DFT results

At the rVV10 level, ICl3 (space group P-1, triclinic) (under an applied pressure of 2 GPa) shows a volume of 26.9 Å³/atom. Measurements on ICl3 (P-1) at ambient pressure find a volume of 29.24 Å³/atom (123 K, diffraction).
At the PET-OMat-S (machine-learned potential) level, TaLi3Se4 (space group P-43m, cubic) shows a volume of 31.4 Å³/atom.
At the HSEsol level, Au4Sc (space group C2/m, monoclinic) shows a volume of 17.2 Å³/atom.
At the DFT (LDA) level, γ-MoC (-2% (0001) biaxial strain) shows a volume of 9.7 Å³/atom.
According to DFT (r2SCAN), Zn2Mg2Hg3Se7 (space group P1, triclinic) has a volume of 26.5 Å³/atom.
At the DFT-PBEsol level, AlGa2InP3Sb (space group Cm, monoclinic) shows a volume of 23.4 Å³/atom.
According to r2SCAN+D3(BJ), GaS (space group R-3m, rhombohedral) has a volume of 21.5 Å³/atom. Experimentally, GaS (P63/mmc) has a volume of 21.57 Å³/atom (diffraction).
According to HISS, FeCoSb (space group P4/nmm, tetragonal) has a volume of 16.1 Å³/atom.
According to SevenNet-l3i5 (machine-learned potential), Sc6Ca4O13 (space group I-43m, cubic) has a volume of 18.4 Å³/atom.
According to DFT (LDA), Sb3Te2 (space group R-3m) has a volume of 29.8 Å³/atom.
At the DFT-PBEsol level, AlRuSr2O6 (space group Fm-3m, cubic) (remark: not the ground state) shows a volume of 11.3 Å³/atom.
According to PET-MAD-S 1.6 (machine-learned potential), Pb2AuNi (space group P-3m1, trigonal) has a volume of 21.9 Å³/atom.
According to DFT-PBEsol, TaAs (space group P-62m, hexagonal) has a volume of 19.5 Å³/atom.
At the PET-MAD-S 1.6 (machine-learned potential) level, Au4AgSn3 (space group Pmm2) shows a volume of 22.2 Å³/atom.
At the hybrid DFT (HSE06) level, GaAg5Ca (space group I-4m2, tetragonal) shows a volume of 19.6 Å³/atom.
According to HISS, ZnAu2Hf (space group Fm-3m, cubic) has a volume of 17.5 Å³/atom.